Simulation summary

* Nb2S [P4/nmm], +1% uniaxial strain along [110]: GFN1-xTB (tight binding) (remark: doubtful: it relaxed to a cell whose proportions differ from the given one's by over 8%) lowest optical phonon at the zone centre (negative if imaginary) 38.93 cm⁻¹
* tetragonal NiCu₆Zn [#123]: MACE-MPA-0 (machine-learned potential) lowest optical phonon at the zone centre (negative if imaginary) 110.4 cm⁻¹
* orthorhombic K₄Cu₄SeS₃ [#44], -2.4% biaxial strain in the (010) plane: PET-OMAD-S+D3(BJ) (machine-learned potential) lowest optical phonon at the zone centre (negative if imaginary) 67.02 cm⁻¹
* tetragonal VFe₂Ni [#123], at 2.5 GPa: PET-OMat-S (machine-learned potential) lowest optical phonon at the zone centre (negative if imaginary) 195.5 cm⁻¹
* Zr4V2C3 [P31m]: HSE lowest optical phonon at the zone centre (negative if imaginary) 98.52 cm⁻¹
* triclinic YPSe₄ [#2], at 1.5 GPa: rVV10 lowest optical phonon at the zone centre (negative if imaginary) 53.55 cm⁻¹
* Ag2Ni3As [R-3m]: MACE-MPA-0 (machine-learned potential) lowest optical phonon at the zone centre (negative if imaginary) 79.24 cm⁻¹
* cubic ordered Zr₃In₀.₅Ga₀.₅ [#200]: GGA-PBEsol lowest optical phonon at the zone centre (negative if imaginary) 105.1 cm⁻¹, electron-phonon coupling constant λ 0.594, electrons' mean free path at 300 K 2.818 nm
* tetragonal CdAt₂ [#137]: rVV10 lowest optical phonon at the zone centre (negative if imaginary) 18.61 cm⁻¹
* monoclinic AlSbF₆ [#12]: GGA-PBEsol lowest optical phonon at the zone centre (negative if imaginary) -35.64 cm⁻¹, mean electronic relative permittivity 2.453, long-wavelength refractive index (mean over directions) 1.566
* hexagonal Sc₂GeTe [#194], +2.4% uniaxial strain along [11-20]: GGA-PBEsol lowest optical phonon at the zone centre (negative if imaginary) 77.78 cm⁻¹
* orthorhombic In₃AlAs₃Sb [#25], at 2 GPa: BEEF-vdW lowest optical phonon at the zone centre (negative if imaginary) 32.22 cm⁻¹
* hexagonal ZrPdP [#189]: PET-OMat-S (machine-learned potential) lowest optical phonon at the zone centre (negative if imaginary) 101.6 cm⁻¹
* tetragonal LaCo₂B₂ [#139], -1% biaxial strain in the (001) plane: GGA-PBEsol lowest optical phonon at the zone centre (negative if imaginary) 127.7 cm⁻¹, resistivity from phonons at 300 K (in the basal plane) 23.52 μΩ cm, resistivity from phonons at 300 K (along c) 14.61 μΩ cm, electron-phonon coupling constant λ 0.317, electrons' mean free path at 300 K 7.468 nm [observed: unstrained LaCo2B2 (I4/mmm): resistivity 70 μΩ cm (polycrystal, 300 K, DC four-probe)]
* monoclinic RbSiH₂ [#5], -1% biaxial strain in the (100) plane: r²SCAN lowest optical phonon at the zone centre (negative if imaginary) 57.64 cm⁻¹, mean electronic relative permittivity 3.204, long-wavelength refractive index (mean over directions) 1.790
* Pt2AgZn [Pmmm]: PET-OMAD-S (machine-learned potential) lowest optical phonon at the zone centre (negative if imaginary) 73.75 cm⁻¹
* tetragonal Zn₃SnTe₄ [#121]: PET-OMat-S (machine-learned potential) lowest optical phonon at the zone centre (negative if imaginary) 34.39 cm⁻¹
* tetragonal Au₂ZnSiTe₄ [#82]: MACE-MPA-0 (machine-learned potential) lowest optical phonon at the zone centre (negative if imaginary) 22.25 cm⁻¹
* rhombohedral Ti₃Mg₂ [#166]: GGA-PBEsol lowest optical phonon at the zone centre (negative if imaginary) 155.3 cm⁻¹
* monoclinic N₂SeS₂O₂ [#15], at 1 GPa: r²SCAN+D3(BJ) lowest optical phonon at the zone centre (negative if imaginary) 31.63 cm⁻¹
* trigonal Hf₂SnS₅Se [#156]: SevenNet-0+D3(BJ) (machine-learned potential) lowest optical phonon at the zone centre (negative if imaginary) 20.97 cm⁻¹
* hexagonal Ir₂Si [#189]: SG4 lowest optical phonon at the zone centre (negative if imaginary) -56.57 cm⁻¹
* orthorhombic Sr₂Mg₂PdPtSi₄ [#21], +2.25% biaxial strain in the (100) plane, other dimensions held: r²SCAN lowest optical phonon at the zone centre (negative if imaginary) 66.44 cm⁻¹
* Ba3Mg2As4 [C2/m]: GGA-PBEsol lowest optical phonon at the zone centre (negative if imaginary) 53.79 cm⁻¹
* Cu3Au-type ZnPt₃, on the lattice of MnPt3: r²SCAN lowest optical phonon at the zone centre (negative if imaginary) 104.1 cm⁻¹
* tetragonal Ba₁₀CaLa [#139], +2% biaxial strain in the (100) plane, other dimensions held: MACE-MPA-0 (machine-learned potential) lowest optical phonon at the zone centre (negative if imaginary) 23.98 cm⁻¹
* hexagonal CrC₂ [#181]: GGA-PBEsol lowest optical phonon at the zone centre (negative if imaginary) -474.5 cm⁻¹
* trigonal HgB₂C₈N₈ [#164], +1.5% biaxial strain in the (0001) plane: rVV10 lowest optical phonon at the zone centre (negative if imaginary) 33.03 cm⁻¹
* tetragonal Y₅Co₄Cu [#123]: PET-OMat-S (machine-learned potential) lowest optical phonon at the zone centre (negative if imaginary) 41.90 cm⁻¹
* tetragonal YPt₄CuGa₂ [#123]: GGA-PBEsol lowest optical phonon at the zone centre (negative if imaginary) -43.97 cm⁻¹
* HgGeS [P3m1], +2.4% biaxial strain in the (0001) plane, other dimensions held: r²SCAN+rVV10 lowest optical phonon at the zone centre (negative if imaginary) 23.13 cm⁻¹
* trigonal SbS [#164]: PET-OMat-S+D3(BJ) (machine-learned potential) lowest optical phonon at the zone centre (negative if imaginary) 20.61 cm⁻¹